Simulation summary

AlBP2 (P3m1), +1.5% uniaxial strain along [1-100], other dimensions held by r2SCAN => energy relative to the unstrained cell 2.216 meV/atom, uniaxial stress, positive in tension 3.006 GPa
Lu2N (R-3m) by HISS => density of states within about 0.2 eV of the Fermi level 0.614 states/eV per atom
Fr$_{2}$MnI$_{2}$Cl$_{4}$ (I4/mmm) by HSEsol (remark: doubtful: the cells may differ in a second way, such as a distortion that only some of them made, so their differences needn't come from the stated change) => largest spin moment on one atom 3.386 μB
Al2GaInP4 (P-42m, no. 111), uniaxial [001] strain of +0.8% by GFN1-xTB (tight binding) => volume 22.7 Å³/atom
cobalt carbodiimide (CoCN$_{2}$) (R$\bar{3}$m) by HSE06 => volume 8.9 Å³/atom; vs experiment: CoCN2 (P63/mmc): volume = 10.49 Å³/atom (293 K, diffraction)
zinc-blende SiGe (F-43m), at 3 GPa by PBEsol => volume 20.5 Å³/atom
HfOsCoGa (F$\bar{4}$3m) by PBEsol => density of states within about 0.2 eV of the Fermi level 0.255 states/eV per atom, mean Fermi velocity 2.473 10⁵ m/s, shear modulus (Hill average) 95.41 GPa, Young's modulus (Hill average) 250.2 GPa, elastic constant C11 331.2 GPa, elastic constant C12 165.9 GPa
HgGaAlTe$_{3}$Se (P1) by PBEsol => volume 29.9 Å³/atom